First-principles data

[DFT-LDA] YInCu (space group I4mm, #107): mean atomic volume = 19.5 A^3/atom
[MACE-MPA-0 (machine-learned potential)] MgZnGe₂As₄ (space group I-4, #82): mean atomic volume = 24.6 A^3/atom
[MACE-MPA-0 (machine-learned potential)] Sr₃Al₂O₆ (space group I4/mmm, #139): mean atomic volume = 13.2 A^3/atom
[DFT (r2SCAN)] Na₂CdGeS₄ (space group I-4, #82): mean atomic volume = 24.9 A^3/atom
[DFT (r2SCAN)] LaNbO₄ (space group F-43m, #216): mean atomic volume = 35.8 A^3/atom [measured: LaNbO4 (C2/c): volume 13.85 Å³/atom (diffraction)]
[MACE-MPA-0 (machine-learned potential)] In₂NP (space group Pmc2₁, #26): mean atomic volume = 20.5 A^3/atom
[DFT (r2SCAN)] ScSb₂O₄Cl (space group P4/mmm, #123): mean atomic volume = 14.7 A^3/atom
[BEEF-vdW] TiRhCuPb (space group F-43m, #216): mean atomic volume = 16.8 A^3/atom
[SevenNet-0 (machine-learned potential)] Ba2SbBr (space group R-3m): mean atomic volume = 41.6 A^3/atom
[DFT (r2SCAN)] Pt₃Au₂Cu (space group P-3m1, #164), -0.5% strain applied along the [1-100] axis: mean atomic volume = 15.4 A^3/atom
[DFT (PBEsol)] Sc₂Mg (space group Cmcm, #63): mean atomic volume = 23.0 A^3/atom
[hybrid DFT (HSE06)] ZnCrF₆ (space group R-3, #148), +1.2% strain applied along the [0001] axis: mean atomic volume = 12.9 A^3/atom
[PET-OMAD-S+D3(BJ) (machine-learned potential)] Be₃N₂ (space group P6₃/mmc, #194): mean atomic volume = 6.6 A^3/atom [measured: Be3N2 (Ia-3): volume 6.75 Å³/atom (diffraction)]
[vdW-DF] Cs₂MoO₂S₂ (space group C2/c, #15): mean atomic volume = 29.7 A^3/atom
[DFT (r2SCAN)] Ti₂HfNbRu₄ (space group P4/mmm, #123): mean atomic volume = 15.4 A^3/atom
[DFT (r2SCAN)] InMgF₃ (space group Pm-3m, #221): mean atomic volume = 13.4 A^3/atom
[MACE-MPA-0 (machine-learned potential)] NbV₃C₄ (space group Pmmm, #47): mean atomic volume = 9.6 A^3/atom
[r2SCAN-L] Sr₄GeTeI₂ (space group P2/m, #10), +3% strain applied along the [100] axis: mean atomic volume = 39.0 A^3/atom
[DFT (PBEsol)] Mg₂PtCu (space group Fm-3m, #225): mean atomic volume = 15.2 A^3/atom
[N12] RhPdZnAl (space group P4mm, #99), under 6 GPa pressure: mean atomic volume = 13.1 A^3/atom
[hybrid DFT (HSE06)] KSnH (space group Ama2, #40): mean atomic volume = 28.2 A^3/atom
[PET-OMAD-S (machine-learned potential)] ScOF (space group Pnma, #62): mean atomic volume = 11.0 A^3/atom [measured: ScOF (P21/c): volume 11.46 Å³/atom (diffraction)]
[DFT (PBEsol)] CrPbS2 (space group R-3m): mean atomic volume = 21.1 A^3/atom
[rigid-ion Morse (force field)] cuprite (Cu₂O), (111) in-plane biaxial strain of -1.5%: mean atomic volume = 12.9 A^3/atom [measured: unstrained Cu2O (Pn-3m): volume 12.97 Å³/atom (diffraction)]